Calculated properties

DFT-r2SCAN predicts that NbInBr5 [Imma] has an average volume per atom of 38.6 Å3/atom.
DFT-PBEsol predicts that Ga2AuAgLa [P4/nmm] has an average volume per atom of 20.4 Å3/atom.
DFT-PBEsol predicts that In5CuAu4 [P3m1] has an average volume per atom of 22.2 Å3/atom.
CHGNet 0.3.0 (machine-learned potential) predicts that high quartz (silica) has an average volume per atom of 14.1 Å3/atom. Measurements on it find a volume of 13.23 Å³/atom (diffraction).
DFT-PBEsol predicts that Ni2Pt3Pd2 [I4mm] has an average volume per atom of 13.6 Å3/atom.
DFT-PBEsol gives copper(II) chromate (CuCrO4) [Cmcm] (under uniaxial strain of -0.8% in the [100] direction) (remark: doubtful: this method may have relaxed the cell to another structure than the given one) an average volume per atom of 11.5 Å3/atom.
DFT-PBEsol predicts that Pt7Nb6 [R-3m] has an average volume per atom of 16.4 Å3/atom.
SCAN gives AlGa2B2N5 [R3m] an average volume per atom of 9.0 Å3/atom.
r2SCAN+D3(BJ)-ATM gives C7H5P [Pc] an average volume per atom of 12.1 Å3/atom.
AM05 predicts that iron(II) telluride (FeTe) [P63/mmc] has an average volume per atom of 17.1 Å3/atom. In the lab, it shows a volume of 17.67 Å³/atom (diffraction).
DFT-r2SCAN predicts that ZrK2PoO6 [P4/mmm] (ordered, space group P4/mmm, 67% unlike pairs) has an average volume per atom of 14.1 Å3/atom.
DFT (LDA) gives Ga2Ir2Mg [P4/mbm] an average volume per atom of 14.7 Å3/atom.
DFT (LDA) predicts that Pb2In6Ba [P4/mmm] has an average volume per atom of 28.5 Å3/atom.
DFT-HSE06 predicts that stannite HgCu2GeS4 [I-42m] has an average volume per atom of 20.2 Å3/atom. In experiments on it, the volume is 19.84 Å³/atom (diffraction).
DFT-r2SCAN predicts that ZrCo2Sb2 [P-3m1] has an average volume per atom of 18.2 Å3/atom.
GFN1-xTB (tight binding) predicts that Ge [C2/m] has an average volume per atom of 25.2 Å3/atom. When Ge (Fd-3m) is measured, the volume is 22.63 Å³/atom (298 K, diffraction).